[r2SCAN+rVV10] HgCdTe2 in Cmmm: theoretical density = 6.45 g/cc, signed distance to the hull of all other phases (positive above) = 62 meV per atom, energy of cohesion = 2.05 eV per atom
[the learned potential PET-MAD, at its own relaxed structure and not DFT's] YHfTaO6 in Cc: MLIP-relaxed volume = 11.87 Å³/atom, formation energy ΔEf predicted by a machine-learned interatomic potential (MLIP) for its own relaxed structure = -3.617 eV per atom, energy relative to competing phases after MLIP-only relaxation = 42 meV per atom
[r²SCAN] Gd2Co2GeC in Immm (remark: the magnetic order is undecided): magnetization M = 0.00 Bohr magnetons per atom
[r2SCAN+rVV10] pyrite-type manganese diselenide: maximum magnetic moment on an individual atom = 4.31 μB, μ0M = 0.00 T, E(lowest non-FM order) − E(FM) = -114.4 meV per magnetic atom; vs experiment: ordered moment = 5 μB (pyrite, for Mn); MnSe2 (P-3m1): saturation moment per atom = 1.3 μB (monolayer, film, approximate, MBE-grown on GaSe-seeded GaAs)
[r²SCAN] Hf5Zr4C in P63/mmc, no spin: formation energy per atom = -0.16 eV per atom
[r²SCAN] Y2MgH3 in P4/nmm: volume per atom = 15.4 Å³/atom
[r²SCAN] LiMo4S8 in R3m: theoretical density = 4.52 g/cc, signed distance to the hull of all other phases (positive above) = 60 meV per atom, energy of cohesion = 4.64 eV per atom, total density of states (TDOS) at EF = 0.41 per eV per atom
[GGA-PBE] NaW2O6 in P4/mmm: magnetization M = 0.00 Bohr magnetons per atom
[r²SCAN] KHfF5 in Pnma: formation energy per atom = -3.77 eV per atom
[r²SCAN] ThAl3 in Pm-3m: theoretical density = 6.02 g/cc, energy of cohesion = 4.48 eV per atom, total density of states (TDOS) at EF = 0.482 per eV per atom; vs experiment: ThAl3 (hexagonal, P63/mmc): density = 6.14 g/cm³ (powder, experimental density; X-ray density is identical)
[r²SCAN] Heusler Cu2HfAl: calculated VBM–CBM gap = 0.00 eV
[r2SCAN+rVV10] Sr2NI in R-3m: volume per atom = 26.6 Å³/atom; vs experiment: volume = 26.83 Å³/atom (diffraction)
[r²SCAN] Cs2SnI2Br4 in I4/mmm: formation energy per atom = -1.32 eV per atom
[GGA-PBE] spinel cadmium thiochromite: theoretical density = 4.18 g/cc, signed distance to the hull of all other phases (positive above) = -8 meV per atom, energy of cohesion = 3.75 eV per atom; vs experiment: density = 4.259 g/cm³ (spinel, theoretical full density)
[r2SCAN+rVV10] Cs3Y2PdSb3 in Pmmn: volume per atom = 37.0 Å³/atom
[r²SCAN] K2SO4 in Pnma: volume per atom = 15.3 Å³/atom; vs experiment: volume = 15.22 Å³/atom (100 K, diffraction)